First-principles data

Ga6AlN6Sb [R3m] by GAM -> density of states within about 0.4 eV of the Fermi level 0.094 states/eV per atom
NaHS [P4/nmm] by rev-vdW-DF2 -> median energy of the optical transitions 7.110 eV
Hf2FeIr3 [Cmmm] by PET-OMat-S (machine-learned potential) (remark: without LO-TO splitting) -> highest zone-center phonon 195 cm⁻¹
γ′-Ni3Al [Pm-3m] by rMS-RPBEl -> density of states within about 0.4 eV of the Fermi level 0.616 states/eV per atom, spin polarisation near the Fermi level -43.22 %, largest spin moment on one atom 0.328 μB; vs experiment: ordered moment = 0.075 μB (cubic Cu3Au type (L1_2), for Ni, magnetisation)
CaLa2PbO6 [R-3] by PBEsol -> electron effective mass 0.64 electron masses
Sb2SSe2 [R3m] by r2SCAN+D3(BJ) -> lattice constant a 3.980 Å, lattice constant c 28.57 Å, density 5.511 g/cm³, mean distance to the nearest neighbour 2.777 Å
CH3F2NOS [P-1], external pressure of 1 GPa by r2SCAN+D3(BJ) -> lattice constant a 4.939 Å, lattice constant b 6.080 Å, lattice constant c 6.749 Å, density 2.069 g/cm³, mean distance to the nearest neighbour 1.309 Å, shortest distance from O to its first shell of neighbours 1.415 Å; vs experiment: CH3F2NOS (P-1): a = 5.22, b = 6.383, c = 7.041 Å (single crystal, 140 K, single-crystal X-ray diffraction, on the paper's own axes)
Pd2InTe [P-6m2] by HSE06 -> elastic constant C13 89.16 GPa, elastic constant C33 136.4 GPa, elastic constant C44 55.99 GPa, Poisson's ratio (Hill average) 0.368, longitudinal speed of sound in a polycrystal 4.003 km/s, transverse speed of sound in a polycrystal 1.827 km/s
AuTl [Pnma] by PBEsol -> density of states within about 0.2 eV of the Fermi level 0.325 states/eV per atom
Sc5RuPd4 [P4/mmm] by r²SCAN -> formation energy -0.9 eV per atom
CsICl6 [R-3], -4.5% isotropic strain within the (0001) plane by DD-RSH-CAM -> calculated band gap 4.3 eV
CdMnTe2 [Cm], +2% isotropic strain within the (001) plane by PBEsol -> volume 32 Å³ per atom
Hf2CrIr2CuGa2 [P-4m2] by PBEsol -> magnetic moment 0.2 μB per atom
CaAuAs [P-6m2], -1.2% uniaxial strain along [1-100] by PBEsol -> density of states within about 0.2 eV of the Fermi level 0.294 states/eV per atom, mean Fermi velocity 4.596 10⁵ m/s, energy relative to the unstrained cell 0.943 meV/atom, uniaxial stress, positive in tension -1.221 GPa
FePd3Ag [Cmcm] by r²SCAN -> magnetic moment 0.8 μB per atom
SnPtO4 [Cmmm], +0.75% isotropic strain within the (100) plane by r2SCAN+D3(BJ) -> volume 12 Å³ per atom